Simulation summary

DFT (PBEsol) gives Ag1 As1 Ba2 [R-3m, no. 166] a compression modulus of 23 GPa.

AM05 gives SrRuO3 [Imma] a net magnetic moment μ of 0.35 μ_B/atom. As measured, SrRuO3 (orthorhombic perovskite, Pnma) has a saturation moment per atom of 0.32 μB (single crystal, magnetization).

DFT (LDA) predicts that As1 B2 N1 [P-4m2, no. 115] (under biaxial strain of +0.5% in the (001) plane) has an E_strained − E_unstrained of 0.607 meV per atom and an average in-plane stress (tensile positive) of 2.312 GPa.

WC predicts that MgHg2O3 [P-3m1] (on the lattice of MgCd2O3) has a theoretical electronic band gap of 0.00 eV.

hybrid DFT (HSE06) predicts that Sr2PbO4 [P21/m] (at 4 GPa) has a theoretical min. direct gap of 3.137 eV. Experimentally, Sr2PbO4 (Pbam) has an optical gap of 1.75 eV (roughly, at room temperature, by diffuse reflectance, on a powder).

DFT (r2SCAN) predicts that ordered In0.2Al0.8As0.4Sb0.6 [Cm, no. 8] has a hole effective mass m_h* harmonically averaged over directions of 0.207 m₀.

MS2 gives Ti3MoIr2 [Cmmm] a near-Fermi-level density of states (DOS, window half-width ≈ 0.2 eV) of 0.395 states/eV per atom.

DFT (r2SCAN) gives O6 Pd3 Zn1 [Cmmm, no. 65] (remark: doubtful: the gap is so narrow that the bands may be inverted) an electron effective mass m* of 0.56 m₀.

MACE-MPA-0+D3(BJ) (machine-learned potential) gives Br1 H1 I1 Y1 [P63mc, no. 186] (pressure: 2 GPa) a volume per atom of 22.6 Å3/atom.

DFT (PBEsol) predicts that ordered In0.5Ga0.5BSb2 [Amm2, no. 38] (remark: without LO-TO splitting) has a highest Γ-point phonon frequency of 502 1/cm.

DFT (r2SCAN) predicts that Hf3 S2 Se2 Te2 [P3m1, no. 156] has a theoretical electronic band gap of 0.00 eV.

PBEsol+DMFT gives Sc3Ni2Zn [P4/mmm] a long-time d-shell moment in the paramagnet (maximum over sites) of 0.063 Bohr magnetons, a max. d-shell μ_inst of 1.017 Bohr magnetons and an effective mass enhancement of 1.108.

PET-OMat-S (machine-learned potential) gives HfZr2NbN4 [P3m1] a compression modulus of 252 GPa.

MACE-MPA-0 (machine-learned potential) predicts that CsInO2 [R-3m] has a ΔH_f of -1.53 eV atom⁻¹.

DFT (PBEsol) predicts that ordered Cd0.8Zn0.2S0.8Se0.2 [R3m, no. 160] (under biaxial strain of +2.4% in the (0001) plane) (remark: doubtful) has an ε_∞ (isotropic average) of 6.742 and a long-wavelength refractive index n_∞ averaged over polarisation directions of 2.597.

DFT (PBEsol) predicts that In3Al2GaN6 [C2/m] has a compression modulus of 209 GPa.